Computed values

| crystal | symmetry | system | functional | calculated lowest direct bandgap [eV] | observed |
|---|---|---|---|---|---|
| monoclinic ScAlN2 | C2/m, no. 12 | under biaxial strain of +3% in the (001) plane | HSE06 hybrid DFT | 2.666 | - |
| tetragonal TiO2 | P42/nmc, no. 137 | constrained to the HfO2 lattice | r2SCANh | 3.356 | unstrained TiO2 (anatase, I41/amd): smallest direct gap = 3.5 eV |
| B3 AlP | - | +2.4% (110) biaxial strain, out-of-plane dimension fixed | DFT (PBE) | 2.537 | unstrained AlP (zincblende, F-43m): smallest direct gap = 3.63 eV (at zone centre, extrapolated to 0 K) |
| orthorhombic SrCaHf2O6 | Amm2, no. 38 | - | DFT (PBEsol) | 3.252 | - |
| NaCl | P63mc | on the lattice of AgCl | HSE06@PBE | 6.593 | unstrained NaCl (NaCl type, Fm-3m): band gap = 8.5 eV |
| α-Si3N4 | - | +3% (0001) biaxial strain, out-of-plane dimension fixed | GFN1-xTB (tight binding) | 4.701 | unstrained Si3N4 (P31c): optical gap = 5.6 eV (powder, diffuse reflectance edge) |
| orthorhombic KCu2NbSe4 | Ama2, no. 40 | under biaxial strain of -2.4% in the (001) plane | PBEsol0 | 3.013 | - |
| tetragonal SrPbBr4 | P4/nmm, no. 129 | 4 GPa | r2SCAN+rVV10 | 2.843 | - |
| alpha-CsPbI3 | Pm-3m | - | AM05 | 1.368 | - |
| Hf3ZrO8 | P1 | - | HSEsol | 5.949 | - |
| GeC | P3m1 | -3% biaxial strain in the (0001) plane | GLLB-SC | 4.311 | - |
| cubic NaLiSiH6 | F-43m, no. 216 | +1% [111] uniaxial strain, lateral dimensions fixed | DFT (PBEsol) | 1.666 | - |
| M'-YTaO4 | P2/c, no. 13 | - | HSE06@PBE | 6.311 | YTaO4 (C2/c): band gap = 5.0 eV (transmittance) |
| orthorhombic YScGaN3 | Imm2, no. 44 | - | HSE03 | 2.554 | - |
| Pd3Nb2Se8 | Pbam | +2% biaxial strain in the (001) plane, other dimensions held | HSE06@PBE | 1.243 | - |
| rhombohedral InAl5N6 | R3, no. 146 | - | r2SCAN meta-GGA | 3.515 | - |
| InGa2N3 | Cm | - | HSE06@PBE | 1.758 | - |
| beta-GaSe | P63/mmc | +2% biaxial strain in the (0001) plane | HSE06@PBE | 1.089 | unstrained GaSe (P63/mmc): smallest direct gap = 1.97 eV (powder, diffuse reflectance) |
| Sc2Te3 | - | ultrathin sheet | HSE06 hybrid DFT | 1.908 | - |
| cubic Tl2MgZnH6 | Fm-3m, no. 225 | under biaxial strain of +2.4% in the (110) plane | GW (G0W0@PBE) | 1.694 | - |
| monoclinic ScInYGaN4 | P2/m, no. 10 | -0.8% axial strain in the [100] direction | DFT (PBEsol) | 0.263 | - |
| rhombohedral AlGaN2 | R-3m, no. 166 | - | HSE06@PBE | 3.897 | - |
| 2H delafossite CuInO2 | - | - | GW (G0W0@PBEsol) | 1.947 | - |
| trigonal C2Si | P3m1, no. 156 | under biaxial strain of -2.4% in the (0001) plane | r2SCAN meta-GGA | 3.343 | - |
| monoclinic SnGe7S8 | Cm, no. 8 | - | r2SCAN+rVV10 | 1.287 | - |
| tetragonal SrCaZrTiO6 | I-4, no. 82 | -1% axial strain in the [100] direction | r2SCAN meta-GGA | 3.413 | - |
| monoclinic Mo4Se3Te5 | Pm, no. 6 | under biaxial strain of -2% in the (001) plane | HSE06@PBE | 1.226 | - |
| orthorhombic ScPb2TaO6 | Amm2, no. 38 | under biaxial strain of +1% in the (001) plane | HSE03 | 3.762 | - |
| GeSb2STe3 | - | ultrathin sheet | DFT (PBE) | 0.478 | - |
| orthorhombic Na4Mg2SeS3 | Fmm2, no. 42 | +4.5% axial strain in the [010] direction | DFT (PBEsol) | 2.417 | - |
| InS | - | ultrathin sheet, uniaxial Δa/a0 = +1.2%, with a the shortest lattice vector | HSE06 hybrid DFT | 2.874 | - |
| trigonal Cu2InAlO4 | P-3m1, no. 164 | - | DFT-LDA | 1.197 | - |